Computed values

Formula; Space group; Case; Theory; Remark; Result; experimental value
L12 TaCo3; Pm-3m; +0.8% biaxial strain in the (111) plane; DFT (r2SCAN); -; lowest optical phonon at the zone centre (negative if imaginary) 171.9 cm⁻¹; -
Ta2Al; P6_3/mmc; -; hybrid DFT (HSE06); -; lowest optical phonon at the zone centre (negative if imaginary) 54.84 cm⁻¹; -
Bi2STeBr2; P3m1; lattice fixed to that of Bi2STeCl2; HSE06+D3; -; lowest optical phonon at the zone centre (negative if imaginary) 20.56 cm⁻¹; -
hexagonal GaTe; P6_3/mmc; +1.2% axial strain in the [1-100] direction; r2SCAN+D3(BJ); -; lowest optical phonon at the zone centre (negative if imaginary) 16.10 cm⁻¹; -
Ba2HfTiRh2P4; C222; -; DFT (PBEsol); -; lowest optical phonon at the zone centre (negative if imaginary) 78.79 cm⁻¹; -
MgCd2Zn3Se6; P3m1; -; PET-MAD-S 1.6 (machine-learned potential); -; "lowest optical phonon at the zone centre (negative if imaginary) 25.62 cm⁻¹; mean lattice thermal conductivity at 300 K 5.684 W/(m K); lattice thermal conductivity across the c axis at 300 K 6.222 W/(m K); lattice thermal conductivity along the c axis at 300 K 4.608 W/(m K); mean lattice thermal conductivity at 300 K with a single isotope of each element 5.896 W/(m K)"; -
half-Heusler TiIrSb; F-43m; -; PET-OMAD-S+D3(BJ) (machine-learned potential); -; lowest optical phonon at the zone centre (negative if imaginary) 195.7 cm⁻¹; -
NbMo2Rh; Ama2; -; PET-OMAD-S (machine-learned potential); -; lowest optical phonon at the zone centre (negative if imaginary) 91.78 cm⁻¹; -
Sc6YInO12; R-3; lattice fixed to that of Sc6YGaO12; MACE-MPA-0 (machine-learned potential); -; lowest optical phonon at the zone centre (negative if imaginary) 105.5 cm⁻¹; -
Cd2PtAg; P4/mmm; -; WC; -; lowest optical phonon at the zone centre (negative if imaginary) 80.49 cm⁻¹; -
YAsO3; R3m; -; DFT (LDA); -; "lowest optical phonon at the zone centre (negative if imaginary) 129.7 cm⁻¹; mean electronic relative permittivity 3.545; long-wavelength refractive index (mean over directions) 1.883; birefringence (extraordinary less ordinary index) -0.088"; -
Rb3YCl6; R-3; lattice fixed to that of Rb3YBr6; DFT (LDA); -; lowest optical phonon at the zone centre (negative if imaginary) 54.36 cm⁻¹; -
In7N2P4As; R3m; -1.5% uniaxial strain along [11-20]; DFT (PBEsol); -; lowest optical phonon at the zone centre (negative if imaginary) 26.83 cm⁻¹; -
AuGaSe2; P42/m; -1% biaxial strain in the (110) plane; DFT (r2SCAN); -; lowest optical phonon at the zone centre (negative if imaginary) 43.70 cm⁻¹; -
CuAlC4N4; P-43m; -; DFT (r2SCAN); -; "lowest optical phonon at the zone centre (negative if imaginary) 63.62 cm⁻¹; mean electronic relative permittivity 2.757; long-wavelength refractive index (mean over directions) 1.661; birefringence (extraordinary less ordinary index) 0.000"; -
Au2HgGeTe4; I-42m; +1% uniaxial strain along [100]; DFT (r2SCAN); -; lowest optical phonon at the zone centre (negative if imaginary) 11.07 cm⁻¹; -
Na2BaSiTe4; I-42m; -; DFT (r2SCAN); doubtful: two programs disagree under PBEsol; lowest optical phonon at the zone centre (negative if imaginary) 43.97 cm⁻¹; -
Y3Rh2Ag; P4/mmm; -0.75% biaxial strain in the (001) plane; hybrid DFT (HSE06); -; lowest optical phonon at the zone centre (negative if imaginary) 60.99 cm⁻¹; -
MgCoGe; P4/nmm; -0.75% biaxial strain in the (001) plane; hybrid DFT (HSE06); -; lowest optical phonon at the zone centre (negative if imaginary) 150.4 cm⁻¹; -
In5As2Sb3; R-3m; -; DFT (r2SCAN); -; lowest optical phonon at the zone centre (negative if imaginary) 38.04 cm⁻¹; -
TeP2O6F2; P-3; -1% biaxial strain in the (0001) plane; rVV10; -; lowest optical phonon at the zone centre (negative if imaginary) 43.88 cm⁻¹; -
Y2AgO2; I4/mmm; -; DFT (LDA); -; lowest optical phonon at the zone centre (negative if imaginary) 80.66 cm⁻¹; -
Zn2GeSiAs4; I-42m; -; DFT (r2SCAN); -; "lowest optical phonon at the zone centre (negative if imaginary) 79.02 cm⁻¹; mean lattice thermal conductivity at 300 K 22.35 W/(m K); lattice thermal conductivity across the c axis at 300 K 24.08 W/(m K); lattice thermal conductivity along the c axis at 300 K 18.88 W/(m K); mean lattice thermal conductivity at 300 K with a single isotope of each element 23.32 W/(m K)"; -
Ba2Cu; I4/mmm; lattice fixed to that of Ba2Ag; DFT (r2SCAN); -; lowest optical phonon at the zone centre (negative if imaginary) 42.37 cm⁻¹; -
NbPdZn2; P4/mmm; -; DFT (PBEsol); doubtful: it relaxed to a cell whose proportions differ from the given one's by over 8%; "lowest optical phonon at the zone centre (negative if imaginary) 115.3 cm⁻¹; resistivity from phonons at 300 K (in the basal plane) 11.27 μΩ cm; resistivity from phonons at 300 K (along c) 22.34 μΩ cm; electron-phonon coupling constant λ 0.303; electrons' mean free path at 300 K 10.38 nm"; -
Au3Li; P4/mmm; -; DFT (r2SCAN); -; "lowest optical phonon at the zone centre (negative if imaginary) 40.79 cm⁻¹; resistivity from phonons at 300 K (in the basal plane) 3.662 μΩ cm; resistivity from phonons at 300 K (along c) 11.58 μΩ cm; electron-phonon coupling constant λ 0.309; electrons' mean free path at 300 K 21.76 nm"; -
wurtzite BN; -; -4.5% axial strain in the [11-20] direction; DFT (r2SCAN); -; "lowest optical phonon at the zone centre (negative if imaginary) 486.3 cm⁻¹; mean lattice thermal conductivity at 300 K 795.2 W/(m K); lattice thermal conductivity across the c axis at 300 K 825.9 W/(m K); lattice thermal conductivity along the c axis at 300 K 733.9 W/(m K); mean lattice thermal conductivity at 300 K with a single isotope of each element 1537 W/(m K)"; "unstrained BN (P63/mmc): thermal conductivity 4.8 W/(m K) (along c, 295 K, time-domain thermoreflectance); unstrained BN (cubic, F-43m): thermal conductivity 6 W/(cm K) (polycrystal); unstrained BN (hexagonal, P63/mmc): thermal conductivity 400 W/(m K) (in the basal plane, 298 K, bulk, approximate)"
SnPbZn2SeTe3; Pm; -; DFT (PBEsol); -; lowest optical phonon at the zone centre (negative if imaginary) 30.93 cm⁻¹; -
MgHgSe2; P-4m2; (001)-plane biaxial strain: +3.6%; DFT (PBEsol); -; "lowest optical phonon at the zone centre (negative if imaginary) 41.38 cm⁻¹; mean lattice thermal conductivity at 300 K 2.089 W/(m K); lattice thermal conductivity across the c axis at 300 K 2.413 W/(m K); lattice thermal conductivity along the c axis at 300 K 1.442 W/(m K); mean lattice thermal conductivity at 300 K with a single isotope of each element 2.107 W/(m K)"; -
CdZn3SeTe3; Amm2; (010)-plane biaxial strain: +1%; DFT (PBEsol); -; lowest optical phonon at the zone centre (negative if imaginary) 37.98 cm⁻¹; -
CaZnSn; P63mc; at 0.5 GPa; SevenNet-l3i5 (machine-learned potential); -; lowest optical phonon at the zone centre (negative if imaginary) 76.89 cm⁻¹; -
Ta2Li; P21/m; -; CHGNet 0.3.0 (machine-learned potential); doubtful: it relaxed to a cell whose proportions differ from the given one's by over 8%; lowest optical phonon at the zone centre (negative if imaginary) 53.96 cm⁻¹; -